| compound | symmetry | case | measured | method | result |
|---|---|---|---|---|---|
| HfZrO4 | P-4m2 | +2.25% shear strain between [001] and [110] | Hf0.5Zr0.5O2 (alloy, mixed orthorhombic/tetragonal): static permittivity = 61 (298 K, 10 nm ALD film, oxygen-deficient (0.1 s ozone dose), 1 kHz, zero bias, small-signal capacitance) | PBEsol | static dielectric constant 52.5 |
| rhombohedral BaTiO$_3$ | R3m | - | BaTiO3 (perovskite, P4mm): band gap = 3.3 eV (approximate) | GW (G₀W₀@LDA) | computed band gap 3.97 eV |
| AgO | P42/mmc | +1.5% biaxial strain in the (001) plane | unstrained AgO (C2/c): volume = 13.31 Å³/atom (diffraction) | PBE | volume 15.4 Å³/atom |
| L10 FePd | P4/mmm | spins ferromagnetic | FePd (disordered fcc, Fm-3m): saturation moment per atom = 1.5 μB (298 K, atomically disordered) | WC | magnetic moment 1.61 μB/atom |
| Pb2SSe | Fd-3m | - | - | MACE-MPA-0 (machine-learned potential) | bulk modulus 46 GPa |
| Ga$_2$AlP$_2$As | P3m1 | - | - | PBEsol | electron effective mass 0.15 m_e |
| GaN | P-6m2 | - | GaN (P63mc): volume = 11.52 Å³/atom (diffraction) | PBEsol | volume 10.0 Å³/atom |
| LiCdF$_3$ | Pm$\bar{3}$m | - | - | PBE0 | computed smallest direct gap 7.228 eV |
| Ca$_7$La | P$\bar{6}$m2 | -3% biaxial strain in the (0001) plane | - | r²SCAN | volume 40.4 Å³/atom |
| B2 RhAl | Pm-3m | - | - | PBEsol | density of states within about 0.2 eV of the Fermi level 0.266 states/eV per atom; mean Fermi velocity 5.736 10⁵ m/s; energy relative to the P3m1 structure -723.7 meV/atom |
| CdHgZnS$_3$ | P3m1 | - | - | PBE0@PBE | computed band gap 2.08 eV |
| Co$_6$PdGaN$_2$ | P4/mmm | +4.5% shear strain between [110] and [001] | - | PBEsol | mean distance to the nearest neighbour 1.998 Å; shortest distance from Ga to its first shell of neighbours 2.527 Å; longest distance from Ga to its first shell of neighbours 2.625 Å |